{"compound": "cobalt monoboride (CoB)", "space_group": "Pnma, orthorhombic", "experimental value": "volume 7.86 Å³/atom (diffraction)", "method": "DFT (PBE)", "volume [Å³ per atom]": 7.8}
{"compound": "NiCuAl2", "space_group": "P4/mmm", "method": "DFT (PBE)", "volume [Å³ per atom]": 12.7}
{"compound": "ordered HfS₀.₅Se₀.₅Te", "space_group": "P3m1, trigonal", "method": "rev-vdW-DF2", "volume [Å³ per atom]": 26.7}
{"compound": "MoCrC₂", "space_group": "R3̄m, rhombohedral", "system": "at 9 GPa", "method": "CHGNet 0.3.0 (machine-learned potential)", "volume [Å³ per atom]": 9.3}
{"compound": "hexagonal dicobalt germanide", "method": "DFT (PBEsol)", "volume [Å³ per atom]": 11.1}
{"compound": "CoPd", "space_group": "P-6m2", "method": "AM05", "volume [Å³ per atom]": 12.7}
{"compound": "tin disulfide (SnS₂)", "space_group": "I4/m, tetragonal", "system": "-1.5% [001] uniaxial strain", "method": "SevenNet-0 (machine-learned potential)", "volume [Å³ per atom]": 28.5}
{"compound": "ordered HfSn₀.₅Ge₀.₅O₄", "space_group": "Immm, orthorhombic", "system": "+0.5% (100) biaxial strain", "method": "DFT (PBE)", "volume [Å³ per atom]": 12.1}
{"compound": "zinc blende cadmium selenide", "experimental value": "CdSe (P63mc): volume 28.05 Å³/atom (diffraction)", "method": "DFT (PBEsol)", "volume [Å³ per atom]": 28.2}
{"compound": "Bi₃Zr₅P", "space_group": "P6₃/mcm, hexagonal", "method": "DFT (PBE)", "volume [Å³ per atom]": 22.5}
{"compound": "LiCd₂Ge", "space_group": "F4̄3m, cubic", "method": "PET-MAD-S 1.6 (machine-learned potential)", "volume [Å³ per atom]": 19.5}
{"compound": "ordered W₀.₅Mo₀.₅SSe", "space_group": "P3m1, trigonal", "system": "at 1.5 GPa", "method": "GFN1-xTB (tight binding)", "volume [Å³ per atom]": 17.7}
{"compound": "A15 AlV₃", "method": "DFT (PBE)", "volume [Å³ per atom]": 13.9}
{"compound": "CdSiSe₂", "space_group": "P6̄m2, hexagonal", "system": "-3% [0001] uniaxial strain", "method": "DFT-LDA", "volume [Å³ per atom]": 24.6}
{"compound": "NiCo₃C₂", "space_group": "Pm, monoclinic", "system": "-2.4% (001) biaxial strain", "method": "DFT (PBEsol)", "volume [Å³ per atom]": 8.7}
{"compound": "BaAl2ZrO6", "space_group": "P4/mmm", "method": "MACE-MPA-0+D3(BJ) (machine-learned potential)", "volume [Å³ per atom]": 10.6}
{"compound": "ordered Sn₀.₅Ge₀.₅Te", "space_group": "P4/mmm, tetragonal", "method": "PET-OMat-S (machine-learned potential)", "volume [Å³ per atom]": 30.1}
{"compound": "Sc3AlN4", "space_group": "Pm", "system": "+3% uniaxial strain along [100]", "method": "DFT (PBE)", "volume [Å³ per atom]": 13.0}
{"compound": "gadolinium scandate (GdScO₃)", "space_group": "P3m1, trigonal", "experimental value": "GdScO3 (Pnma): volume 12.47 Å³/atom (diffraction)", "method": "SevenNet-0 (machine-learned potential)", "volume [Å³ per atom]": 13.0}
{"compound": "Cu₂PI", "space_group": "P6̄m2, hexagonal", "system": "at 6 GPa", "method": "DFT-LDA", "volume [Å³ per atom]": 19.2}
{"compound": "WTiS2Se2", "space_group": "P-6m2", "method": "optB88-vdW", "volume [Å³ per atom]": 20.7}
{"compound": "ordered ZrS₀.₅SeTe₀.₅", "space_group": "Cm, monoclinic", "method": "PBE+D3(BJ)", "volume [Å³ per atom]": 24.9}
{"compound": "Al₅CuNbTi", "space_group": "P4/mmm, tetragonal", "method": "r2SCAN meta-GGA", "volume [Å³ per atom]": 15.4}
{"compound": "NbZrN₂", "space_group": "P4/mmm, tetragonal", "method": "PET-MAD-S 1.6 (machine-learned potential)", "volume [Å³ per atom]": 11.5}